We ran PBE on Sr2RuTiO6 (P4/mmm) (pressure: 8 GPa) (remark: doubtful) and found that its magnetic moment is 0.07 μB per atom.
When a two-dimensional (2D) nanosheet of CdMnCl4 (uniaxial ΔL/L_0 = -1% along the in-plane direction orthogonal to a shortest lattice vector) is calculated with PBE+U, the magnetic moment is 0.83 μB per atom.
When KBiRu2O6 (Imm2) (-4.5% uniaxial deformation along [001], cell otherwise fixed) is calculated with rSCAN, the magnetic moment is 0.40 μB per atom.
When Sr2HfMnO6 (P4/mmm) (pressure: 10 GPa) is calculated with PBEsol (remark: not the ground state), the magnetic moment is 0.30 μB per atom.
When TaNbCo4 (F-43m) (FM ordering) is calculated with PBEsol (remark: doubtful), the magnetic moment is 0.09 μB per atom.
When PtCo (C2/m) is calculated with PBEsol, the magnetic moment is 1.14 μB per atom. Measurements on PtCo (tetragonal, P4/mmm) find a saturation moment per atom of 1.18 μB (low temperature).
When ilmenite-type MnNiO3 is calculated with PBE (remark: not the ground state), the magnetic moment is 1.00 μB per atom. In experiments on it, the saturation moment per atom is 0.14 μB (ilmenite, approximate, per formula unit).
We ran PBE on Co3Cu3Sn2 (Pmm2) (-2.4% [100] uniaxial strain) and found that its magnetic moment is 0.30 μB per atom.
We ran PW91 on TiBiAl2O6 (R32) and found that its magnetic moment is 0.10 μB per atom.
When LiFeAs (lithium iron arsenide) (P4/nmm) is calculated with PBE, the magnetic moment is 0.00 μB per atom.
When NiAs-type chromium antimonide is calculated with r2SCAN, the magnetic moment is 1.55 μB per atom.
When Fe2AlB2 (Cmmm) is calculated with PBE, the magnetic moment is 0.53 μB per atom. In the lab, Fe2AlB2 (Cmmm) shows a saturation moment per atom of 0.5 μB (orthorhombic AlFe2B2 type, powder, SQUID magnetometry).
We ran r2SCAN on Co2Pt2SiGe (P-6m2) and found that its magnetic moment is 0.52 μB per atom.
We ran PBE on Fe9Ga2Al (I4/mmm) and found that its magnetic moment is 1.58 μB per atom.
When TiTaO4 (P-4m2) is calculated with PBE, the magnetic moment is 0.15 μB per atom.
When Ba2SrIrO6 (Fm-3m) (-2% [001] uniaxial strain) is calculated with r2SCAN (remark: not the ground state), the magnetic moment is 0.30 μB per atom.